Simulation summary

According to MACE-MPA-0 (machine-learned potential), the lanthanum rhodium germanide LaRh<sub>2</sub>Ge<sub>2</sub> (I4/mmm, no. 139) has a mean atomic volume of 19 Å³ per atom.
At the MACE-MPA-0 (machine-learned potential) level, ordered TiSnTe<sub>1.5</sub>S<sub>0.5</sub>Se<sub>2</sub> (P1, no. 1) shows a mean atomic volume of 34 Å³ per atom.
According to HSE06, ordered In<sub>0.75</sub>Ga<sub>0.25</sub>P<sub>0.5</sub>Sb<sub>0.5</sub> (R3m, no. 160) (+3.6% biaxial strain in the (0001) plane, other dimensions held) has a DOS within ~0.2 eV of E<sub>F</sub> of 0.022 states/eV per atom, a strain-induced change in total energy of 29.11 meV atom⁻¹ and a mean in-plane stress σ<sub>∥</sub> (positive = tensile) of 4.152 GPa.
At the rev-vdW-DF2+U level, ZrTiGe2O8 (Immm) (at 10 GPa) shows a mean atomic volume of 10 Å³ per atom.
At the HSE06 level, Rb<sub>2</sub>KAu<sub>3</sub>Bi<sub>2</sub> intermetallic (R-3m, no. 166) (at 1 GPa) shows a theoretical minimum vertical band gap of 1.650 eV.
According to PBEsol, carborundum (P3m1, no. 156) (remark: without LO-TO splitting) has a highest-frequency Γ mode without LO–TO splitting of 922 1/cm. Experiment gives SiC (3C (zinc blende), F-43m) a highest zone-centre phonon of 797.5 cm⁻¹ (292 K, FTIR reflectance).
According to r2SCAN+D4, K2CdSiTe4 (I-42m) (remark: doubtful) has an orientationally averaged effective hole mass (harmonic average) of 0.710 mₑ.
At the HSE06+D3(BJ) level, Mo<sub>3</sub>S<sub>5</sub>Se (P3m1, no. 156) (remark: doubtful) shows a m<sub>e</sub>* of 0.58 mₑ.
According to PBEsol, Ta<sub>2</sub>AlC MAX phase (P6<sub>3</sub>/mmc, no. 194) (+2.4% biaxial strain in the (10-10) plane) (remark: without LO-TO splitting) has a highest-frequency Γ mode without LO–TO splitting of 688 1/cm.
According to r2SCAN, AgNi<sub>3</sub>Al<sub>4</sub> intermetallic (Cmmm, no. 65) has a density of 6.363 g/cm3, an average nearest-neighbor distance of 2.525 Å, a length of lattice vector a of 6.083 Å, a b-axis length of 11.86 Å, a length of lattice vector c of 2.834 Å and a ⟨d<sub>NN</sub>⟩ (Ag site, 14-fold coordination) of 2.791 Å.
According to r2SCAN, the platinum iridium germanide PtIrGe<sub>2</sub> (Pmc2<sub>1</sub>, no. 26) has an electron-phonon resistivity at 300 K of 20 μΩ·cm.
According to r2SCAN, ZrTiNbAu intermetallic (Cmm2, no. 35) has a mean atomic volume of 19 Å³ per atom.